Simulation summary

Formula & Space group & System & experiment & Method & Computed band gap [eV] \\
\hline
HfRu2Ga & P4/mmm & - & - & HSE06 & 0.00 \\
Ir3Zn intermetallic & P-6m2, hexagonal & - & - & optB86b-vdW & 0.00 \\
PtAl intermetallic & P4/nmm, tetragonal & - & PtAl (P213): band gap 0 eV (a metal, no gap) & HSE06 & 0.00 \\
Cd1 Pb4 S1 Te4 & R-3m, rhombohedral & uniaxial strain ε = +2% along [1-100] & - & HSE06 & 0.92 \\
potassium lead hafnium telluride (K2PbHfTe4) & P2/m, monoclinic & under 1 GPa & - & r²SCAN & 0.54 \\
SrPd & Cmcm & - & - & r²SCAN & 0.00 \\
ZrScPd4Zn6 intermetallic & I4mm, tetragonal & - & - & HSE03 & 0.00 \\
tetragonal lead titanate & - & - & - & GW (G₀W₀@PBEsol) & 3.76 \\
D022 VNi3 & I4/mmm & +1.6% uniaxial strain along [001] & - & HSE06 & 0.00 \\
GaN & P63/mmc & - & GaN (wurtzite, P63mc): band gap 3.5 eV & GLLB-SC & 2.53 \\
scandium lithium oxide (ScLiO2) & R-3m, rhombohedral & - & - & HSE03 & 5.06 \\
strontium hafnate & Imma, orthorhombic & - & SrHfO3 (cubic perovskite, Pm-3m): band gap 6.1 eV & evGW@r²SCAN & 6.58 \\